With r2SCAN+D3(BJ), we obtain for ZrV2Se6 in P-31m an atomic volume of 21.8 Å³ per atom.

With HSE06+D3(BJ), we obtain for alpha-SnO in No. 129 (-2.4% uniaxial strain parallel to [110]) a calculated band gap of 0.00 eV. Experiment gives unstrained SnO (P4/nmm) a band gap of 0.7 eV.

Calculations on Zn8SSe2Te5 in No. 25 with GAM yield an orientationally averaged effective hole mass (harmonic average) of 0.283 mₑ.

Calculations on Au3Cu in No. 139 with EAM (force field) yield a modulus of rigidity (Hill average) of 24.02 GPa, a polycrystalline Young's modulus (Hill) of 69.42 GPa, a ΔE relative to Pm-3m of -4.27 meV atom⁻¹ and a Hill-averaged Poisson ratio of 0.445.

With r2SCAN, we obtain for MgLa3Ru in No. 221 an atomic volume of 33.9 Å³ per atom.

With LDA, we obtain for PtTa2Te6 in No. 12 (same cell size and shape as PtV2Te6) an electronic DOS in a window of about ±0.2 eV centered on the Fermi energy of 0.525 states/eV per atom.

Calculations on MgZrAg in P4/nmm with HSE06 yield an atomic volume of 20.7 Å³ per atom.

Calculations on ilmenite-type NiTiO3 (R-3 atomic arrangement with 25% mixed pairs) with r2SCAN yield an atomic volume of 10.0 Å³ per atom. In the lab, NiTiO3 (R-3) shows a volume of 10.08 Å³/atom (diffraction).

Calculations on YNiSi in No. 109 with HISS yield an electronic DOS in a window of about ±0.2 eV centered on the Fermi energy of 0.455 states/eV per atom.

With r2SCAN, we obtain for fcc NpH2 (+2.4% (001) biaxial strain, out-of-plane dimension fixed) (remark: not the ground state) a magnetization M of 1.25 Bohr magnetons per atom.

Calculations on BiVCl6 in No. 148 ([0001] axis strained by +2%, remaining dimensions unchanged) with BEEF-vdW yield a magnetization M of 0.25 Bohr magnetons per atom.

With optB88-vdW, we obtain for O in No. 139 an atomic volume of 10.8 Å³ per atom.

With mTASK, we obtain for β-KrF2 (external pressure of 2 GPa) an orientationally averaged effective hole mass (harmonic average) of 2.018 mₑ.

Calculations on InAl2 in No. 164 (biaxially strained by -2% in the (0001) plane) with PBEsol (remark: without LO-TO splitting) yield a maximum zone-center phonon frequency (no LO-TO splitting) of 257 cm-1.

Calculations on rhombohedral Ba2BiTaO6 (external pressure of 6 GPa) with GW (G₀W₀@PBEsol) yield a calculated direct band gap of 3.467 eV and a median photon energy hν for optical transitions of 8.265 eV. In the lab, Ba2BiTaO6 (R-3) shows a band gap of 3.2 eV (film, 40 nm, optical absorption).

Calculations on TaV2MoO6 in No. 146 with MS2 (remark: doubtful: the cells may differ in a second way, such as a distortion that only some of them made, so their differences needn't come from the stated change) yield a magnetization M of 0.50 Bohr magnetons per atom.

With PBEsol, we obtain for CaTiF6 in No. 148 a median photon energy hν for optical transitions of 9.479 eV.

Calculations on CN2OSe2 in No. 19 with rev-vdW-DF2 yield a median photon energy hν for optical transitions of 4.912 eV.

With LDA, we obtain for C4H7N3Se2 in No. 14 (remark: doubtful: it includes the strain energy of another functional's geometry) an E_f of -0.06 eV/atom.

With r2SCAN, we obtain for PbTe2 in Pa-3 an atomic volume of 38.7 Å³ per atom.

With HSE06, we obtain for BaNa2HfSe4 in No. 121 a calculated band gap of 3.35 eV.

With r2SCAN, we obtain for Pd4Cu3Ge in No. 139 an atomic volume of 13.5 Å³ per atom.

With r2SCAN+rVV10, we obtain for CoPtBr6 in C2/m (spins ferromagnetic) a magnetization M of 0.38 Bohr magnetons per atom.

Calculations on PbCdS2 in No. 156 (same cell size and shape as PbCdSe2) with r2SCAN yield an effective mass of electrons of 0.36 mₑ.